First-principles data

DFT-PBEsol predicts that orthorhombic ordered Ta5Ge2.5Si0.5 (space group Fmm2, #42) (-1.2% biaxial strain in the (001) plane) has a volume of 15.9 Å³ per atom. DFT-r2SCAN gives monoclinic ordered MgS0.75Te0.25 (space group Pm, #6) (+2.25% uniaxial strain along [010]) a mean electron mass of 0.26 electron masses. GFN1-xTB (tight binding) predicts that hexagonal SiC (space group P-6m2, #187) has a density of states within about 0.2 eV of the Fermi level of 0.404 states/eV per atom, a mean Fermi velocity of 5.699 10⁵ m/s and an energy relative to the R3m structure of 1355 meV/atom. DFT-PBEsol predicts that monoclinic MnVO2S2 (space group Pm, #6) (at 8 GPa) has a density of states within about 0.2 eV of the Fermi level of 0.586 states/eV per atom, a spin polarisation near the Fermi level of -41.39 % and a largest spin moment on one atom of 2.192 μB. DFT-PBEsol predicts that tetragonal TiNiSi2 (titanium nickel silicide) (space group P4/mmm, #123) (+1.6% uniaxial strain along [001]) has a volume of 12.6 Å³ per atom. DFT (LDA) gives trigonal Mg2Zn4SSe5 (space group P3m1, #156) an energy of formation of -0.82 eV per atom. rigid-ion Morse (force field) gives karrooite (MgTi2O5) (space group Cmcm, #63) (+3% biaxial strain in the (001) plane) an energy relative to the unstrained cell of 20.82 meV/atom and a mean in-plane stress, positive in tension of 9.042 GPa. SevenNet-0+D3(BJ) (machine-learned potential) gives Sb4SeTe5 (space group P1) (-1% biaxial strain in the (010) plane) a volume of 30.3 Å³ per atom. DFT (LDA) predicts that PbSnNF (space group Amm2) (remark: doubtful) has a lowest optical phonon at the zone centre (negative if imaginary) of -93.89 cm⁻¹. DFT-r2SCAN predicts that Sr2ZrGeO6 (space group Fm-3m) has a calculated smallest direct gap of 4.815 eV. GLLB-SC predicts that Pb3ZrTi2O9 (space group Pmm2) (+2% biaxial strain in the (001) plane) (remark: doubtful) has a hole mass (harmonic mean over directions) of 0.664 m_e. DFT (LDA) predicts that a sheet of HfZrSn2Se8 has a work function of 6.02 eV. MACE-MPA-0+D3(BJ) (machine-learned potential) gives hexagonal ordered LuIn0.5Ga0.5Se3 (space group P-6m2, #187) an energy of formation of -1.07 eV per atom. DFT-r2SCAN predicts that Cs2HgTe (space group Fm-3m) has a shear modulus (Hill average) of 6.79 GPa, a Young's modulus (Hill average) of 17.40 GPa, an elastic constant C11 of 18.25 GPa, an elastic constant C12 of 10.77 GPa and an elastic constant C44 of 10.11 GPa. PET-OMAD-S (machine-learned potential) predicts that MgZnAl4O8 (space group F-43m) (+2.4% biaxial strain in the (001) plane) has a volume of 9.7 Å³ per atom. rev-vdW-DF2 predicts that trigonal GeSi3C3Sn (space group P3m1, #156) (at 4 GPa) has a change in volume of -3.336 %. DFT (LDA) predicts that TaRuN (space group P4/nmm) (remark: doubtful: it includes the strain energy of another functional's geometry) has an energy of formation of -0.83 eV per atom. DFT-PBE predicts that orthorhombic Ti3Zn intermetallic (space group Pmm2, #25) has an energy of formation of -0.03 eV per atom. EAM (force field) gives purple plague (AuAl2) (+1% uniaxial strain along [111], other dimensions held) a lowest optical phonon at the zone centre (negative if imaginary) of 161.7 cm⁻¹. DFT-PBEsol gives cubic HfCr3N4 (hafnium chromium nitride) (space group Pm-3m, #221) (remark: not the ground state) a calculated band gap of 0.00 eV. GFN1-xTB (tight binding) predicts that monoclinic ordered Sn0.25Si0.25Ge0.5 (space group Cm, #8) (-1% uniaxial strain along [100]) has an energy relative to the unstrained cell of 0.708 meV/atom and a uniaxial stress, positive in tension of -0.896 GPa. DFT-r2SCAN gives cubic SrB6 (strontium boride) (space group Pm-3m, #221) a volume of 10.5 Å³ per atom. DFT-PBE gives tetragonal Ni4AgCuSn2 intermetallic (space group P4/mmm, #123) a lowest optical phonon at the zone centre (negative if imaginary) of 66.71 cm⁻¹. DFT-PBEsol predicts that orthorhombic ordered Zr0.5Ti1.5VN3 (space group Pmm2, #25) (-1.6% biaxial strain in the (001) plane) has a volume of 9.3 Å³ per atom. PET-OMat-S (machine-learned potential) gives tetragonal K2HgO2 (potassium mercury oxide) (space group I4/mmm, #139) a volume of 22.6 Å³ per atom. As measured, K2HgO2 (I4/mmm) has a volume of 21.42 Å³/atom (diffraction). DFT-PBE predicts that cubic Ag (space group Fm-3m, #225) (at 6 GPa) has a density of states within about 0.2 eV of the Fermi level of 0.264 states/eV per atom and a mean Fermi velocity of 14.21 10⁵ m/s. DFT-r2SCAN gives hexagonal Rb3Mg2NiF9 (rubidium magnesium nickel fluoride) (space group P6_3/mmc, #194) a net moment of 0.13 μB per atom. DFT-PBE gives orthorhombic ordered HfGe0.5Si0.5Te4 (space group Pmmm, #47) an energy of formation of -0.20 eV per atom. DFT-PBEsol predicts that tetragonal BaLa2Cu2O6 (barium lanthanum copper oxide) (space group I4/mmm, #139) (on the lattice of SrLa2Cu2O6) has a mean distance to the nearest neighbour of 2.094 Å and a mean distance from the Ba site to its 8 nearest neighbours of 2.680 Å. r2SCAN+rVV10 predicts that hexagonal graphite (C) (-1% biaxial strain in the (0001) plane) (remark: without LO-TO splitting) has a top optical phonon of 1663 cm⁻¹. In experiments on unstrained C (graphite, P63/mmc), the highest zone-centre phonon is 1588 cm⁻¹ (E1u infrared-active mode, infrared spectroscopy). DFT (LDA) gives hexagonal Mg3SSe2 (space group P-6m2, #187) (remark: doubtful) a mean electron mass of 0.41 electron masses. DFT-PBE predicts that orthorhombic ordered InSe0.5S0.5 (space group Pmn2_1, #31) (+1.6% biaxial strain in the (001) plane) has a volume of 28.4 Å³ per atom.